First-principles data

GeSnO2I2 (space group P4mm, #99) (in the GeSnO2Br2 lattice) was studied in LDA, where its density of electronic states g(E) within roughly 0.2 eV on either side of the Fermi level equals 0.520 states/eV per atom.

Within PBEsol+SOC, YCuO3 (space group Pm-3m, #221) (in the LaCuO3 lattice) is found to have a density of electronic states g(E) within roughly 0.2 eV on either side of the Fermi level of 0.219 states/eV per atom.

Within r²SCAN+D3(BJ), C14H8ClNO2 (space group P2_12_12_1, #19) (at 3 GPa) is found to have a lowest zone-center optical phonon frequency (negative if imaginary) of 31.73 1/cm.

Pd6Cd (space group R-3) was studied in PBEsol, where its cell volume per atom equals 15.2 A^3/atom.

Nb3FeCu (space group Fmmm, #69) (in the Zr3FeCu lattice) was studied in r2SCAN, where its density of electronic states g(E) within roughly 0.2 eV on either side of the Fermi level equals 1.172 states/eV per atom.

Al7P6Sb (space group Cm, #8) was studied in BEEF-vdW (remark: doubtful), where its electron band mass equals 0.35 m_e.

gahnite (zinc aluminate) (+1% axial strain along [110] at fixed cross-section) was studied in rigid-ion Morse (force field), where its E(ε) − E(0) equals 1.069 meV atom⁻¹ and its applied uniaxial stress (σ > 0 for tension) equals 3.631 GPa.

Within PET-OMat-S (machine-learned potential), MgBiSeS (space group R3m) is found to have a formation enthalpy of -0.61 eV per atom.

C17H22B10 (space group P-1, #2) (at 4 GPa) was studied in r²SCAN+D4 (remark: doubtful: the cell isn't fully relaxed), where its directionally averaged hole effective mass (harmonic mean) equals 2.697 m_e.

In the lab, C8H8BrNO2 (P21) at ambient pressure shows a volume of 10.97 Å³/atom (296 K, diffraction). C8H8BrNO2 (space group P21) (at 1 GPa) was studied in r²SCAN+D3(BJ), where its cell volume per atom equals 9.6 A^3/atom.

Within SOGGA11, CaRuNi3O8 (space group R-3m, #166) (in the BaRuNi3O8 lattice) is found to have a net magnetization of 0.31 μB per atom.

When ZnGa2Se4 (phase not stated) is measured, the band gap is 2.2 eV (298 K, approximate value). zinc gallium selenide (space group Fd-3m, #227) was studied in HSE12, where its calculated bandgap energy equals 1.69 eV.

C6H11NO5 (space group P1, #1) (+1.5% [010] uniaxial strain) was studied in rVV10, where its E(ε) − E(0) equals 0.236 meV atom⁻¹ and its applied uniaxial stress (σ > 0 for tension) equals 0.602 GPa.

Experiment gives Fe3Ga (Fm-3m) an ordered moment of 1.7 μB (for Fe). Within PBEsol, L12 Fe3Ga (space group Pm-3m, #221) is found to have a density of electronic states g(E) within roughly 0.2 eV on either side of the Fermi level of 0.559 states/eV per atom, a ⟨vF⟩ of 2.646 10⁵ m/s, a degree of spin polarisation around EF of -4.55 %, a maximum local spin moment of 2.305 Bohr magnetons, an E_MCA (positive: easy axis, negative: easy plane) of 0.000 meV atom⁻¹ and an E_MCA/V (easy axis positive) of 0.000 MJ/m³.

LiHfRhPb (space group F-43m, #216) was studied in rVV10, where its directionally averaged hole effective mass (harmonic mean) equals 0.548 m_e, its Hill shear modulus equals 47.42 GPa, its aggregate Young's modulus Y (VRH) equals 124.8 GPa, its elastic modulus C11 equals 151.7 GPa and its elastic modulus C12 equals 93.70 GPa.

Within SCAN+rVV10, Pd4AgAu2 (space group C2/m, #12) is found to have a density of electronic states g(E) within roughly 0.4 eV on either side of the Fermi level of 1.022 states/eV per atom.

Within PBEsol+DMFT, CaRuPb2O6 (space group R-3, #148) (R-3 configuration, 57% heteroatomic pairs) is found to have a largest local d moment surviving at long times in the paramagnet of 1.275 Bohr magnetons and a maximum instantaneous local moment of a d shell of 2.040 Bohr magnetons.

Within LAK, Sr2MnReO6 (space group Fm-3m, #225) (remark: doubtful) is found to have a density of electronic states g(E) within roughly 0.2 eV on either side of the Fermi level of 0.466 states/eV per atom, a degree of spin polarisation around EF of -27.39 % and a maximum local spin moment of 3.931 Bohr magnetons.

Rb2KNaCu2P2 (space group Pm, #6) was studied in HSE06, where its cell volume per atom equals 27.3 A^3/atom.

Within DD-RSH-CAM, Li2CaMgF6 (space group R3, #146) is found to have a calculated smallest direct gap of 14.14 eV.

Mg4ZnCdO6 (space group C2) (-1% uniaxial strain along [010]) was studied in LDA+U, where its calculated bandgap energy equals 2.26 eV.

Within SCAN, Ni7AuIn4 (space group P-6m2, #187) (remark: doubtful: the cell isn't fully relaxed) is found to have a cell volume per atom of 14.2 A^3/atom.

RbCu4Bi3 (space group P4/mmm, #123) was studied in HSE06 (remark: doubtful: it includes the strain energy of another functional's geometry), where its formation enthalpy equals 0.00 eV per atom.

HfRuGe (space group P-62m, #189) was studied in r²SCAN-L (remark: doubtful: it includes the strain energy of another functional's geometry), where its formation enthalpy equals -0.72 eV per atom.

Within SevenNet-l3i5+D3(BJ) (machine-learned potential), C6HI2N3O6 (space group C2, #5) is found to have a formation enthalpy of -0.05 eV per atom.

Ti3STe5 (space group P3m1) (on the lattice of Hf3STe5) was studied in rev-vdW-DF2, where its density of electronic states g(E) within roughly 0.2 eV on either side of the Fermi level equals 0.595 states/eV per atom.

Within TM, Pd3Cd7 (space group Im-3m, #229) is found to have a calculated bandgap energy of 0.00 eV.

Within PBEsol, Eu2O2Se (space group P-3m1, #164) (+3% [11-20] uniaxial strain) is found to have a net magnetization of 2.40 μB per atom.

Within MACE-MPA-0 (machine-learned potential), half-Heusler LiInGe (space group F-43m, #216) is found to have a compression modulus of 43 GPa.

carbon diselenide (space group P4_2/mnm, #136) was studied in r²SCAN+D3(BJ) (remark: doubtful), where its electron band mass equals 1.13 m_e.

In the lab, AgNbO3 (Pbcm) shows a volume of 12.15 Å³/atom (292 K, diffraction). Within PBEsol, silver niobate (space group C2/m, #12) is found to have a cell volume per atom of 14.3 A^3/atom.

As4Se2S3 (space group C2/c, #15) was studied in HSEsol, where its absorption edge at α = 10 μm⁻¹ equals 2.151 eV, its R(589 nm) equals 33.82 %, its RI at 589 nm equals 3.744, its RI at 193 nm equals 2.036 and its optical extinction coefficient at a wavelength of 193 nm equals 1.854.